Calculated properties

Task: estimate the AM05 result for TaTiSn<sub>2</sub>O<sub>6</sub> (space group P4/mmm).
Answer: density of states within about 0.2 eV of the Fermi energy 0.319 states/eV per atom

Q: What does MS2 give for CuAsTe<sub>2</sub> (space group R-3m)?
A: The density of states within about 0.2 eV of the Fermi energy is 0.382 states/eV per atom.

Q: What does r²SCAN give for MoW (space group Cmmm) (-2% biaxial strain in the (010) plane)?
A: The density of states within about 0.2 eV of the Fermi energy is 0.471 states/eV per atom, the ⟨v<sub>F</sub>⟩ is 8.089 10⁵ m/s, the strain energy E<sub>s</sub> is 21.24 meV/atom and the mean in-plane stress σ<sub>∥</sub> (positive = tensile) is -11.34 GPa.

Q: What does r2SCAN+D3(BJ) give for AsTe (space group F-43m)?
A: The density of states within about 0.2 eV of the Fermi energy is 0.678 states/eV per atom, the ⟨v<sub>F</sub>⟩ is 7.198 10⁵ m/s and the energy difference ΔE vs. the rock salt (B1) structure is 424.3 meV/atom.

Q: What does LDA give for AlGa<sub>2</sub>InSe<sub>6</sub> (space group R3) (remark: doubtful)?
A: The density of states within about 0.2 eV of the Fermi energy is 0.014 states/eV per atom.

When Co (P63/mmc) is measured, the ordered moment is 1.71 μB (powder, for Co).
Q: What does LDA give for α-Co (space group P6<sub>3</sub>/mmc)?
A: The density of states within about 0.2 eV of the Fermi energy is 1.053 states/eV per atom, the spin polarisation of the electronic states near the Fermi level is -23.58 % and the largest local magnetic moment (spin contribution) is 1.442 μB.

Q: What does GGA-PBEsol give for Si<sub>2</sub>GeC (space group Cm) (-1% uniaxial strain along [010])?
A: The density of states within about 0.2 eV of the Fermi energy is 0.145 states/eV per atom, the strain energy E<sub>s</sub> is 0.523 meV/atom and the uniaxial stress σ (positive in tension) is -0.945 GPa.

Q: What does LDA give for HfZrVN3 (space group P3m1) (+4.5% shear strain between [11-20] and [0001]) (remark: doubtful)?
A: The density of states within about 0.2 eV of the Fermi energy is 0.502 states/eV per atom.